| compound | symmetry | system | method | computed band gap [eV] | lab value |
|---|---|---|---|---|---|
| TiSiO₄ | Ima2, #46 | - | GGA-PBEsol | 3.71 | - |
| Ca₂ZnH₆ | I4/mmm, #139 | - | AM05 | 0.55 | - |
| Y₂Hf₂O₇ pyrochlore | - | under uniaxial strain of +2% in the [001] direction | r²SCAN | 3.88 | - |
| GeSi3 | Fmm2 | on the lattice of SnSi3 | optB88-vdW | 0.00 | - |
| BiRuO₃ | R3c, #161 | ε_biax = -1.2% in the (0001) plane | vdW-DF-cx | 0.00 | - |
| Pb₄Nb₂O₉ | P3̄m1, #164 | - | SCAN | 2.68 | - |
| AlB₄N₃Sb₂ | Cm, #8 | - | PBEsol+D3(BJ) | 0.00 | - |
| ordered AlP₀.₇₅As₀.₂₅ | Amm2, #38 | +2.4% axial strain along [010] at fixed cross-section | GW (G0W0 from PBE) | 2.05 | - |
| TiGe | F4̄3m, #216 | lattice parameters set to SnGe values | HSE | 0.89 | - |
| Sb2S3 | R-3m | - | HSEsol | 0.49 | Sb2S3 (orthorhombic stibnite, Pnma): band gap 1.7 eV (single crystal, optical absorption) |
| AlSb | F-43m | +1.6% biaxial strain in the (001) plane | GGA-PBEsol | 0.93 | unstrained AlSb (F-43m): band gap 1.6 eV (300 K) |
| Ti₄C₃N | Pm3̄m, #221 | - | PBE+D2 | 0.00 | - |